{"compound": "tetragonal Rh2CoSb", "method": "DFT (r2SCAN)", "lattice constant a [Å]": 4.028, "lattice constant c [Å]": 7.182, "density [g/cm³]": 11.02, "mean distance to the nearest neighbour [Å]": 2.698, "shortest distance between two atoms [Å]": 2.698, "observed": "a = 4.04, c = 7.08 Å"}
{"compound": "Ra2YOsO6", "space_group": "I4/mmm, tetragonal", "system": "neutral Y-on-Ra antisite, calculated in a cell of 40 atoms", "method": "hybrid DFT (HSE06)", "remark": "not the ground state", "calculated widest gap near the Fermi level [eV]": 1.572, "calculated gap between filled and empty levels [eV]": 0.000, "net spin moment of the cell [μB]": 11, "largest spin moment on one atom [μB]": 2.040}
{"compound": "Pt2Au2Cu3", "space_group": "P-1", "system": "(010) surface, 10.7 Å film", "method": "r2SCAN+SOC", "work function [eV]": 5.16}
{"compound": "IrInO4", "space_group": "P2/c, monoclinic", "method": "AM05", "density of states within about 0.4 eV of the Fermi level [states/eV per atom]": 0.719}
{"compound": "stannite Cu2CdSiTe4", "space_group": "I-42m, tetragonal", "system": "Sn replacing Te, 1 out of 16", "method": "DFT (r2SCAN)", "calculated gap between filled and empty levels [eV]": 0.000}
{"compound": "ReGaSi", "space_group": "P4/nmm, tetragonal", "system": "(110) facet, 4.5 Å thick layer", "method": "DFT-PBEsol", "work function [eV]": 4.51}
{"compound": "Sr4O3F2", "space_group": "C2/m, monoclinic", "system": "(110) facet, 10.2 Å thick layer", "method": "EV93", "ionization potential [eV]": 3.24}
{"compound": "BaI4", "space_group": "P-1, triclinic", "system": "(100) facet, 11.5 Å thick layer", "method": "MS1", "electron affinity [eV]": 4.35}
{"compound": "Mg2BN2Br", "space_group": "C2/c, monoclinic", "system": "(010) facet, 9.9 Å thick layer", "method": "TASK", "electron affinity [eV]": 0.82}
{"compound": "Nb3CN2", "space_group": "P21, monoclinic", "method": "v2-sregTM", "density of states within about 0.4 eV of the Fermi level [states/eV per atom]": 0.349}
{"compound": "L12 Fe3Pd", "method": "EAM (force field)", "volume [Å³/atom]": 12.7, "observed": "volume = 13.91 Å³/atom (diffraction)"}
{"compound": "Pt4Si", "space_group": "P4/nmm, tetragonal", "system": "(100) facet, 5.9 Å thick layer", "method": "DFT-PBEsol", "surface energy [J/m2]": 2.00}